With SCAN, we obtain for a neutral Va$_{\mathrm{N}}$ center in hexagonal Sc$_4$SnN$_2$S (P$\bar{6}$m2) (32-atom cell, from the pure elements) (remark: doubtful: it includes the strain energy of another functional's geometry) a ΔE$_f$ of 5.1 eV.

Calculations on a neutral Va$_{\mathrm{Al}}$ center (5-fold site) in tetragonal La$_2$Zn$_4$Al$_3$Si (P$\bar{4}$m2) (40-atom cell) with DFT (r2SCAN) yield a mean outward displacement of first-shell atoms from the defect site of -0.237 Å and a greatest distance moved by any host atom of 0.280 Å.

With optB88-vdW, we obtain for Nb substituting for Hf (8-fold site) in Hf5Sn3 (P63/mcm) (1 in 20) (remark: doubtful: it includes the strain energy of another functional's geometry) an energy of substitution of 0.2 eV.

With BEEF-vdW, we obtain for rhombohedral TaWS$_2$Se$_2$ (R3m) a N(E) within ~0.4 eV of E$_F$ of 0.365 states/eV per atom.

With r2SCAN+SOC, we obtain for the (10$\bar{1}$0) face of hexagonal Sc$_6$PdSi$_2$ (P$\bar{6}$2m) (6.3 Å film) (remark: doubtful: it includes the strain energy of another functional's geometry) a surface energy of 1.3 J m-2.

With r2SCAN+rVV10, we obtain for a Rh$_{\mathrm{Pt}}$ center in trigonal Zr$_2$SnPtS$_8$ (P$\bar{3}$m1) (1 in 4) an energy of substitution of 0.5 eV.

With vdW-DF2, we obtain for a P$_{\mathrm{O}}$ center (3-fold site) in fergusonite GdTaO$_4$ (C2/c) (1 in 16) (remark: doubtful: it includes the strain energy of another functional's geometry) an energy of substitution of 7.7 eV.

Calculations on the (100) face of monoclinic Mg$_3$La$_2$Pd$_2$ (C2/m) (9.6 Å film) with DFT (r2SCAN) yield a surface energy of 1.0 J m-2.

Calculations on trigonal Ni$_3$Cu$_2$Al (P$\bar{3}$m1) with DFT-PBEsol yield a volume per atom of 11 Å³ per atom.

With DFT (r2SCAN), we obtain for the (100) surface of Co4Pt3 (I4/mmm) (4.0 Å film) a total magnetic moment per atom of 1.4 μB/atom.

Calculations on a B$_{\mathrm{C}}$ center (next to 3 V and 3 Zr) in trigonal Zr$_3$VIn$_2$C$_2$ (P3m1) (1 in 8) with HISS yield a near-E$_F$ spin polarization of -6.40 % and a largest atomic spin magnetic moment of 1.567 μB.

With DFT (LDA), we obtain for cubic MnHg$_3$Se$_4$ (P$\bar{4}$3m) a N(E) within ~0.4 eV of E$_F$ of 0.080 states/eV per atom, a near-E$_F$ spin polarization of 72.21 % and a largest atomic spin magnetic moment of 4.355 μB.

With r2SCAN+SOC, we obtain for the (10$\bar{1}$0) face of hexagonal Hf$_2$AlB$_6$ (P6/mmm) (4.6 Å film) a N(E) within ~0.2 eV of E$_F$ of 0.397 states/eV per atom.

With DFT-PBEsol, we obtain for tetragonal Ta$_5$W$_4$Zn (P4/mmm) (remark: without LO-TO splitting) an ω$_{max}$(Γ) of 202 cm⁻¹.

Calculations on a neutral Ru$_{\mathrm{Al}}$ center in cubic RuCoAl (F$\bar{4}$3m) (24-atom cell) with DFT (r2SCAN) yield a N(E) within ~0.4 eV of E$_F$ of 0.621 states/eV per atom, a near-E$_F$ spin polarization of -26.09 %, a net spin magnetisation per cell of 21.6 μB and a largest atomic spin magnetic moment of 2.130 μB.

Calculations on the (10$\bar{1}$0) face of hexagonal MgScNi (P$\bar{6}$2m) (18.2 Å film) with r2SCAN+rVV10 yield a N(E) within ~0.2 eV of E$_F$ of 0.772 states/eV per atom.

With DFT-PBEsol, we obtain for a Mg$_{\mathrm{Li}}$ center in cubic Rb$_2$LiCdF$_6$ (Fm$\bar{3}$m) (1 in 4) an energy of substitution of -5.1 eV.

With DFT (LDA), we obtain for Mo substituting for V in AlB2-type VB2 (P6/mmm) (1 in 8) an energy of substitution of 1.5 eV.

Calculations on a Mo$_{\mathrm{Co}}$ center in orthorhombic CoNiSi (Pnma) (25% Mo) with TM yield a N(E) within ~0.4 eV of E$_F$ of 0.727 states/eV per atom, a near-E$_F$ spin polarization of -38.19 %, a net spin magnetisation per cell of 3.671 μB and a largest atomic spin magnetic moment of 1.227 μB.

With DFT (r2SCAN), we obtain for In2AlGaSe6 (P1) a calculated density of 4.829 g/cm³, an average nearest-neighbor distance ⟨d$_{NN}$⟩ of 2.415 Å, a unit-cell parameter a of 6.962 Å, a b-axis lattice constant of 6.979 Å, a lattice constant c of 7.007 Å and an avg. distance from Ga to its 4 NNs of 2.437 Å.

Calculations on a nanosheet of monoclinic InBiS (C2/m) (3 layers) with HSE06+D3 yield an average nearest-neighbor distance ⟨d$_{NN}$⟩ of 2.657 Å, a thickness d from the bottommost to the topmost atom of 14.53 Å and an average layer-to-layer distance of 5.713 Å.

Calculations on Cu substituting for Zn in MgHg2Zn2Se5 (I-4m2) (1 in 10) with DFT-PBEsol yield an energy of substitution of 1.5 eV.

Calculations on a neutral Va$_{\mathrm{I}}$ center (2-fold site) in orthorhombic Cs$_2$SnBrI$_3$ (Immm) (35-atom cell) with DFT (r2SCAN) (remark: doubtful: a label or description may not fit the structure that was computed) yield a mean outward displacement of first-shell atoms from the defect site of 0.160 Å and a greatest distance moved by any host atom of 0.584 Å.

With DFT-PBEsol, we obtain for a Ga$_{\mathrm{Al}}$ center in orthorhombic AgAlSSe (I2$_1$2$_1$2$_1$) (1 in 8) an energy of substitution of 0.8 eV.

With DFT (r2SCAN), we obtain for the (10$\bar{1}$0) face of trigonal Y$_3$Ag$_2$Al (P$\bar{3}$m1) (4.4 Å film) a N(E) within ~0.2 eV of E$_F$ of 1.086 states/eV per atom.

When bulk BeGeN2 (Pmc21) is measured, the band gap is 4.9 eV (powder, diffuse reflectance). Calculations on the (100) face of orthorhombic BeGeN$_2$ (Pna2$_1$) (10.3 Å film) with HISS yield a calculated band gap of 3.2 eV.

With DFT (r2SCAN), we obtain for the (010) face of orthorhombic Zr$_2$TiGeO$_8$ (Cmmm) (10.0 Å film) a surface energy of 1.1 J m-2.

With DFT-PBEsol, we obtain for a neutral Zn$_{\mathrm{Cu}}$ center in tetragonal MnCu$_4$ZnAl$_2$ (P4/mmm) (32-atom cell) a N(E) within ~0.4 eV of E$_F$ of 0.369 states/eV per atom, a near-E$_F$ spin polarization of -17.28 %, a net spin magnetisation per cell of 12.27 μB and a largest atomic spin magnetic moment of 3.119 μB.

Calculations on the (10$\bar{1}$0) face of hexagonal Sc$_3$Rh$_2$PdGa$_3$ (P$\bar{6}$2m) (6.2 Å film) with r2SCAN+SOC yield a vacuum work function of 3.6 eV.

Calculations on the (010) face of monoclinic Cs$_2$TiF$_4$Cl$_2$ (C2/m) (3.4 Å film) with DFT (r2SCAN) yield a CBM depth below vacuum of 3.4 eV.

With vdW-DF-cx, we obtain for hexagonal Mg$_3$Ir$_2$CuIn$_3$ (P$\bar{6}$2m) (remark: doubtful: it includes the strain energy of another functional's geometry) a ΔE$_f$ of -0.2 eV/atom.

With HSEsol, we obtain for a (100) film of CsRbCaCl4 (about 8 Å thick, with Sr for the outermost Ca) an E$_{vac}$ − E$_{VBM}$ of 7.0 eV.